crystal  space group  case  theory  remark  result  lab value
ordered In0.25Ga0.75As0.5Sb0.5  #6  neutral Ga_{i} defect, 32-atom host supercell  PBE  -  largest displacement of a host atom 0.203 Å  -
HfTiSSe3  Pm  sheet, 1 layer  PBE+D3(BJ)  -  formation enthalpy -1.2 eV/atom  -
InGaSb2  P3m1  (11-20) surface, 4.5 Å film  HSEsol  -  CBM depth below vacuum 3.7 eV  -
BeCo2Si  #225  (110)-oriented surface, film 5.6 angstroms in thickness  MACE-MPA-0 (machine-learned potential)  -  specific surface energy 2.2 J/m^2  -
Nb2AsP  Imm2  neutral Nb vacancy (next to 2 As and 4 P), 36-atom cell  r2SCAN  -  average outward relaxation of the first-neighbor shell around the defect -0.003 Å; largest displacement of a host atom 0.083 Å  -
KP2  #227  -  r2SCAN+rVV10  doubtful: it includes the strain energy of another functional's geometry  formation enthalpy 0.1 eV/atom  -
MnBiSbTe4  -  Sn_{Sb} defect in a sheet, 1 out of 4  LDA  doubtful  electron work function 4.7 eV  -
Hf2TiN3  #71  (001)-oriented surface, film 18.7 angstroms in thickness  rev-vdW-DF2  -  density of electronic states g(E) within roughly 0.2 eV on either side of the Fermi level 0.488 states/eV per atom  -
TaSiC2  #186  In_{Ta} defect, 1 out of 8  PBE  -  ΔE_sub 1.7 eV  -
HgSb2O6  P-31m  -  PBE  doubtful  static dielectric constant 14  -
Ti2CrWC4  #166  -  PET-OMat-S (machine-learned potential)  doubtful: the cell and its end members may not have kept one structure  mixing energy relative to TiCrC2 and TiWC2 in the R-3m structure 6.162 meV/atom  -
HfSeTe  #156  2D form, 1-layer slab  LDA  -  density of electronic states g(E) within roughly 0.2 eV on either side of the Fermi level 0.244 states/eV per atom  -
ordered TaAs0.5P0.5  #44  (010)-oriented surface, film 3.4 angstroms in thickness  r2SCAN  doubtful: it includes the strain energy of another functional's geometry  specific surface energy 1.8 J/m^2  -
PtPdSi2  #31  Zn_{Si} defect (site 1 of 2), 1 out of 16  optB88-vdW  -  density of electronic states g(E) within roughly 0.4 eV on either side of the Fermi level 0.232 states/eV per atom  -
ordered Ge0.4Si0.6  #12  (110)-oriented surface, H-terminated 7.7 Å slab  PBEsol  -  ionization potential (IP) 4.8 eV  -
YSc2InN4  C2/m  -  PET-MAD-S 1.6+D3(BJ) (machine-learned potential)  -  lowest zone-center optical phonon frequency (negative if imaginary) 131.1 cm-1  -
ordered Hf0.5Zr0.5S2  #164  -  PBE+D3(BJ)  -  calculated width of the largest electronic gap close to E_F 0.718 eV; calculated ε(lowest unoccupied) − ε(highest occupied) 0.718 eV  -
NaCl-type calcium selenide  -  (110)-oriented surface, film 8.3 angstroms in thickness  PBE0@PBE  -  CBM depth below vacuum 1.8 eV  CaSe (Fm-3m): electron affinity 2.32 eV (temperature dependence of conductivity and thermionic emission)
NbWMo  #42  (100)-oriented surface, film 7.9 angstroms in thickness  PBEsol  -  specific surface energy 3.6 J/m^2  -
AlIn7Ga4As12  #1  -  PET-OMat-S (machine-learned potential)  -  volume 27 A^3/atom  -
ordered Ge0.5Sn0.5O2  #14  (001)-oriented surface, film 5.1 angstroms in thickness  revPBE  -  ionization potential (IP) 7.1 eV  -
In3Al2GaN6  #8  As_{N} defect (site 4 of 4), 1 out of 24  PBE+D3(BJ)  doubtful: it includes the strain energy of another functional's geometry  ΔE_sub 3.4 eV  -
GaAlNAs  R3m  (11-20) surface, 3.6 Å film  PBEsol  -  specific surface energy 0.3 J/m^2  -
lithium thioantimonite (Li3SbS3)  #148  -  PBE0@PBE  -  calculated width of the largest electronic gap close to E_F 3.378 eV; calculated ε(lowest unoccupied) − ε(highest occupied) 3.378 eV  -